Compound  Space group  Case  Method  Remark  Result  lab value
rhombohedral Li2Sn2C3  R3m  -  r2SCAN meta-GGA  -  DOS within ~0.2 eV of EF 0.308 states/eV per atom  -
CuPt-ordered InGaSb2  R3m  -2.4% biaxial strain in the (0001) plane, other dimensions held  PET-MAD-S 1.6 (machine-learned potential)  without LO-TO splitting  top zone-centre optical mode 215 cm-1  -
trigonal InAl2  P-3m1  -  DFT (PBEsol)  -  c44 -0.75 GPa  -
Sc3AlN4  Pm  +3% uniaxial strain along [100], other dimensions held  DFT (PBE)  -  calculated E_gap 1.40 eV  -
tetragonal CdZn4O5  I-4m2  on the lattice of MgZn4O5  r2SCAN meta-GGA  -  mean NN distance 1.956 Å; average nearest-neighbor distance at the 4-coordinate Cd site 2.146 Å  -
Ag  -  at 4 GPa  EAM (force field)  -  volume per atom 16.5 Å^3/atom  Ag (Fm-3m) at ambient pressure: volume 16.87 Å³/atom (diffraction)
monoclinic MnCoAs4  P2/m  -  SevenNet-0 (machine-learned potential)  -  bulk modulus B0 138 GPa  -
CdSeMoO6  -  two-dimensional (2D) nanosheet, -3% biaxial strain in its plane  WC  -  E_vac − E_VBM 8.31 eV  -
Ga2AlAs3  Imm2  +1% biaxial strain in the (001) plane  PBEsol+D3(BJ)  -  volume per atom 22.6 Å^3/atom  -
trigonal Co3Pd  P-3m1  +3% uniaxial strain along [0001]  DFT (PBEsol)  -  volume per atom 11.8 Å^3/atom  -
orthorhombic MnS  Cmc21  +0.75% uniaxial strain along [100]  DFT (PBEsol)  -  hole effective mass mh* harmonically averaged over directions 1.123 m_e; max. atomic spin moment ms 3.783 μ_B; strain energy 0.132 meV atom⁻¹; uniaxial tensile stress (negative in compression) 0.430 GPa  unstrained MnS (α, Fm-3m): ordered moment 5 μB (for Mn, 4.2 K)
orthorhombic FePt2Ni9  Cmmm  +4.5% biaxial strain in the (001) plane, other dimensions held  DFT (PBE)  -  net spin moment 0.82 μ_B/atom  -
tetragonal Cd2SSe  P-4m2  -3% biaxial strain in the (001) plane  DFT (PBEsol)  -  strain energy 7.752 meV atom⁻¹; half-trace of the in-plane stress tensor (compression negative) -1.495 GPa  -
Ga2AlN3  P3m1  P3m1 order with 17% unlike pairs  GW (G0W0 from PBEsol)  -  calculated E_gap 3.69 eV  Ga2AlN3 (alloy, P63mc): band gap 4.09 eV (film, photoluminescence peak)
Nowotny–Juza LiZnP  -  -1% biaxial strain in the (001) plane  DFT (PBEsol)  -  lowest optical-branch frequency at the BZ center (negative for an imaginary mode) 238.4 cm-1; direction-averaged optical dielectric constant 9.929; long-wavelength index of refraction (isotropic average) 3.151  -
B2NAs  Cmm2  -  r2SCAN+D3(BJ)  -  density 3.274 g/cm3; mean NN distance 1.582 Å; unit-cell parameter a 2.902 Å; cell length b 7.470 Å; lattice parameter c 5.173 Å; average nearest-neighbor distance at the 3-coordinate As site 1.885 Å  -
β-InSe  P63/mmc  -  r2SCAN+D3(BJ)  -  lowest optical-branch frequency at the BZ center (negative for an imaginary mode) 17.57 cm-1  -
Fe3Co2Pd  Cmmm  -  DFT (PBE)  -  volume per atom 12.4 Å^3/atom  -
WMoS3Se  P3m1  -0.5% biaxial strain in the (0001) plane  PBE+D3(BJ)  without LO-TO splitting  top zone-centre optical mode 444 cm-1  -
double perovskite Ba2ScNbO6  Fm-3m  -  DFT (PBE)  -  unit-cell parameter a 8.289 Å; density 5.930 g/cm3; mean NN distance 2.207 Å  a = 8.234 Å (X-ray powder diffraction)
trigonal SnPb2Se2Te  P3m1  -  rev-vdW-DF2  doubtful: the gap is so narrow that the bands may be inverted  CBM effective mass 0.11 m_e  -
orthorhombic HfZr3O8  Amm2  -3% biaxial strain in the (001) plane  r2SCAN meta-GGA  -  CBM effective mass 0.98 m_e  -
wurtzite SnC  -  +1.5% biaxial strain in the (0001) plane  DFT (PBE)  -  volume per atom 16.8 Å^3/atom  -
GeS  P63/mmc  -  PET-MAD-S 1.6 (machine-learned potential)  -  formation enthalpy -0.12 eV atom⁻¹  GeS (Pnma): formation enthalpy -69 kJ/mol (298 K)